Calculated properties

RbAg3Nb4O12 (space group C2/m) / r2SCAN / density 5.39 g/cm³ / energy above competing phases 12 meV/atom / cohesive energy 5.70 eV/atom
Rb2BeTiO4 (space group Cc) / r2SCAN+rVV10 / density 4.07 g/cm³ / energy above competing phases 41 meV/atom / cohesive energy 5.46 eV/atom
rhabdophane-type SmPO4 / r2SCAN / bulk modulus 110 GPa [experiment: SmPO4 (P21/c): bulk modulus 127 GPa (polycrystal)]
NaMg4AlP4 (space group C2/m), gap: HSE06, wavelength: 589, thickness: 500 / r2SCAN with independent particles and HSE06's gap, where absorption reaches 1 per μm (remark: 1.05 eV above the gap) / photon energy at which absorption reaches 1 per μm 3.08 eV
Cs2TlH2 (space group P4/nmm) / r2SCAN / volume 32.1 Å³/atom
CaPtB (space group P-6m2) / r2SCAN / formation energy -0.63 eV/atom
NbV2 (space group Fd-3m) / PBE / lowest plasma frequency of any direction 3.14 eV / highest plasma frequency of any direction 3.14 eV / root-mean-square Fermi velocity 1.58 10⁵ m/s / resistivity times mean free path 9.3 10⁻¹⁶ Ω m² / resistivity times mean free path, along the best axis 9.3 10⁻¹⁶ Ω m² / resistivity times mean free path, along the worst axis 9.3 10⁻¹⁶ Ω m²
B20 PdGa / r2SCAN, for the best-conducting or the mean polarisation (remark: above a zero of ε1 at 1.33 eV that is too damped to count) / energy of the lowest plasmon for the best-conducting or the mean polarisation 13.76 eV
LiAg2 (space group P6/mmm) / r2SCAN / volume 17.5 Å³/atom
SrCdSbBr (space group P-3m1) / DD-r2SCANH with spin-orbit coupling / excess of the least direct gap over the band gap by DD-r2SCANH 0.01 eV
Cd3PI2Br (space group Pm) / HSE06+D3 / calculated least direct gap 2.16 eV / density 5.05 g/cm³ / energy above competing phases 40 meV/atom
CaI3(SCN) (space group P-1) / r2SCAN+rVV10 / static dielectric constant 12.6